DFT results

formula; symmetry; method; volume [Å³ per atom]; measured
La2Y2Sc3AlO12; P-4; GGA-PBEsol; 12; -
Sn2Sb2Se5; No. 8; GGA-PBEsol; 27; -
ScGa2Al3N6; No. 12; r2SCAN meta-GGA; 9; -
CdGeS2; No. 6; GGA-PBE; 21; -
Pb; Im-3m; SevenNet-l3i5 (machine-learned potential); 32; Pb (Fm-3m): volume 30.33 Å³/atom (diffraction)
corundum-type Ti2O3; -; CHGNet 0.3.0 (machine-learned potential); 11; volume 10.53 Å³/atom (diffraction)
TiTaCN; No. 160; GGA-PBEsol; 10; -
ordered Hf0.5Ti0.5S2; No. 7; GGA-PBE; 19; -
ScNi6C2S2; No. 6; PET-OMat-S (machine-learned potential); 13; -
ordered La3AgSi0.5Ge0.5S7; No. 143; GGA-PBEsol; 22; -
GeBiSbTe4; R3m; rev-vdW-DF2; 32; -
K5Ca2P3; I4/mmm; GGA-PBE; 32; -
Ta3Mo3N4; No. 99; GGA-PBEsol; 11; -
Zr2TiMoSi8; No. 3; SevenNet-0 (machine-learned potential); 15; -
FeSeS; No. 31; MACE-MPA-0 (machine-learned potential); 15; -
wurtzite BP; P63mc; MACE-MPA-0 (machine-learned potential); 12; BP (F-43m): volume 11.77 Å³/atom (diffraction)
ordered PtS0.5Te0.5; No. 11; GGA-PBEsol; 20; -
MnS2; No. 227; SevenNet-0 (machine-learned potential); 19; MnS2 (Pa-3): volume 18.76 Å³/atom (diffraction)
ordered Mg0.2Zn0.8S; No. 160; DFT-LDA; 19; -
Ba3In2O6; No. 139; GGA-PBEsol; 17; volume 17.29 Å³/atom (diffraction)
ZrTi2SnS8; No. 3; rev-vdW-DF2; 21; -
InAl2P3; No. 156; GGA-PBEsol; 22; -
Ga2S3; R-3c; PET-MAD-S 1.6+D3(BJ) (machine-learned potential); 18; Ga2S3 (Cc): volume 21.34 Å³/atom (294 K, diffraction)
SrNbO3; No. 127; DFT-LDA; 13; SrNbO3 (Pnma): volume 13.07 Å³/atom (diffraction)